First-principles data

Hf$_2$SnS$_6$, 2D form / HSE06@PBE / ionization potential 7.08 eV
orthorhombic Ga$_2$S$_3$ (gallium sesquisulfide) (space group Imm2), (100) surface, 9.1 Å film / LDA / ionization potential 6.17 eV
monoclinic SnSSe (space group C2/m), 2D form, 1 layer / PBEsol+D3 / ionization potential 6.28 eV
HfZrO$_3$Te, neutral oxygen vacancy ($\mathrm{V_{O}}$) (site 3 of 3) in a sheet, 24-atom cell / PBEsol (remark: doubtful) / ionization potential 4.52 eV
Ge2STe (space group Cm), (010) surface, 16.1 Å film / HSE06 / ionization potential 5.19 eV
Ga4TeSeS2, nanosheet / PBE0+D3(BJ)-ATM (remark: doubtful) / ionization potential 6.25 eV
monoclinic Hf$_2$TiS$_6$ (space group C2/m), 2D form, 1 layer / r2SCAN+D3(BJ) / ionization potential 6.50 eV
monoclinic In$_4$TeSe$_2$S (space group Pm), 2D form, 1 layer / PBE+D3(BJ) (remark: doubtful) / ionization potential 5.83 eV
monoclinic Sc$_4$AlGaN$_6$ (space group C2/m), (010) surface, 13.8 Å film / r2SCAN0 / ionization potential 4.19 eV
orthorhombic Sb$_2$Se$_3$ (antimony(III) selenide) (space group Pnma), 2D form, 1 layer / HSE06 / ionization potential 5.56 eV [experimental value: Sb2Se3 (orthorhombic, Pbnm setting, Pnma): ionisation energy 5.13 eV ((100) face, XPS valence band edge and secondary electron cut-off)]
rock-salt MgS (space group Fm-3m), (001) surface, 7.8 Å film / SCAN / ionization potential 5.79 eV
FeAsS (space group P21/c), (100) surface, 15.6 Å film / PBEsol (remark: doubtful) / ionization potential 4.79 eV
GaAlPSb (space group P3m1), (11-20) surface, 8.2 Å film / PBE / ionization potential 5.15 eV
rhombohedral chromium(III) bromide, 2D form, 3 layers / rev-vdW-DF2 / ionization potential 6.32 eV
monoclinic Pb$_6$S$_5$Se (space group P2/m), (110) surface, 7.4 Å film / BLYP / ionization potential 4.68 eV
InN (space group F-43m), (110) surface, 10.6 Å film / LDA / ionization potential 5.54 eV
MgZn2Se3 (space group Imm2), (010) surface, 6.1 Å film / r2SCAN / ionization potential 6.39 eV
monoclinic Bi$_5$SbSeTe$_8$ (space group Cm), 2D form, 2 layers / PBE+D3(BJ) / ionization potential 4.92 eV
trigonal MoSSe (space group P$\bar{3}$m1), 2D form, 1 layer / HSE06@PBE (remark: doubtful) / ionization potential 5.42 eV
MoSeTe, neutral tellurium-on-selenium antisite defect ($\mathrm{Te_{Se}}$) (site 1 of 2) in a sheet, 36-atom cell / PBEsol (remark: doubtful) / ionization potential 4.84 eV
orthorhombic In$_2$Ga$_3$P$_5$ (space group Imm2), (100) surface, 4.0 Å film / PBE+D3(BJ) / ionization potential 5.59 eV
Sn5GeS3Se3, sheet / HSE06 (remark: doubtful: the step to a band edge, which was taken from another method's bands, may not hold here) / ionization potential 4.60 eV
rhombohedral InGaSSe (space group R3m), 2D form, 2 layers / HSE06@PBE (remark: doubtful) / ionization potential 6.63 eV
rhombohedral bismuth iodide, 2D form, 4 layers / LDA / ionization potential 6.54 eV [experimental value: BiI3 (R-3): ionisation energy 6.3 eV (film, ultraviolet photoelectron spectroscopy)]
ZnTe (space group F-43m), (110) surface, 10.9 Å film / PBE / ionization potential 5.19 eV [experimental value: ionisation energy 5.76 eV ((110) face)]
strontianite (strontium carbonate) (space group Pnma), (001) surface, 4.3 Å film / PBE / ionization potential 4.94 eV
Al4PAs2Sb (space group R3m), (11-20) surface, 10.2 Å film / AM05 / ionization potential 4.82 eV
rutile (titania), (001) surface, 5.9 Å film / PW91 / ionization potential 6.95 eV [experimental value: ionisation energy 7.57 eV (single crystal, (001) face, UPS work function plus XPS valence-band edge)]
trigonal ScInAlN$_3$ (space group P3m1), (11$\bar{2}$0) surface, 9.4 Å film / PBEsol / ionization potential 4.24 eV
HgZnSeTe (space group P3m1), (11-20) surface, 8.6 Å film / r2SCAN / ionization potential 5.68 eV
trigonal GaAl$_2$P$_3$ (space group P3m1), (11$\bar{2}$0) surface, 5.8 Å film / HSE06 / ionization potential 6.08 eV
NbMo2ReS8 (space group Pm), 2D sheet, 2 layers thick / HSE06@PBE (remark: doubtful) / ionization potential 5.38 eV